Crystal	Symmetry	Case	Functional	Result	lab value
ε-Cu3Sn	Pmmn	biaxial ε∥ = +1.6%, (001) plane	PBEsol	mean atomic volume 14.0 Å^3/atom	unstrained Cu3Sn (Pmmn): volume = 14.05 Å³/atom (diffraction)
InSnSb	P3m1	-	PBEsol	heat of formation -0.01 eV atom⁻¹	-
trigonal Cr2MoRh9	P-3m1	-	PBEsol+DMFT	largest screened d-shell local moment in the paramagnetic phase 2.241 μB; maximum equal-time d-shell moment 2.962 μB	-
triclinic AgZnInSeS2	P1	-	HSE06	computed band gap 1.29 eV	-
rhombohedral BaSrBiBr	R-3m	-	MS0	mean atomic volume 42.7 Å^3/atom	-
tetragonal Ba4PbO5	I4	-	HSE06	computed lowest direct band-gap energy E_dir 3.804 eV	-
CdHg2ZnTe4	Pm	-	r2SCAN	mean atomic volume 33.6 Å^3/atom	-
tetragonal Mg2PbGeAs4	I-4	-	r2SCAN0+SOC	computed lowest direct band-gap energy E_dir 1.764 eV	-
monoclinic Ba3SrZn4In4	Pm	-	r2SCAN	density 5.856 g/cm3; average nearest-neighbor distance ⟨dNN⟩ 3.024 Å; cell parameter a 8.302 Å; lattice constant b 4.974 Å; c-axis lattice parameter 8.384 Å; lattice angle β of the conventional cell 91.84 deg	-
monoclinic K3NaN4I2	Cm	-	r2SCAN	lowest zone-center optical phonon frequency (negative if imaginary) 34.69 cm-1	-
MnGa2	P4/mmm	-	LDA	average DOS within approximately ±0.2 eV of the Fermi level 0.510 states/eV per atom; mean Fermi speed 3.675 10⁵ m/s; spin polarisation of the electronic states near the Fermi level -1.26 %; largest atomic spin magnetic moment 1.469 μB	-
tetragonal AgNbMoAl	P4mm	-	PBEsol	orientationally averaged ρλ figure of merit 11.39 10⁻¹⁶ Ω m²; in-plane ρ0 × λ (⊥ c) 9.240 10⁻¹⁶ Ω m²; c-axis resistivity scaling figure of merit (ρ0λ) 21.34 10⁻¹⁶ Ω m²; Voigt-Reuss-Hill Poisson ratio ν_VRH 0.340; vL (polycrystal) 5.251 km/s; polycrystalline shear wave velocity 2.584 km/s	-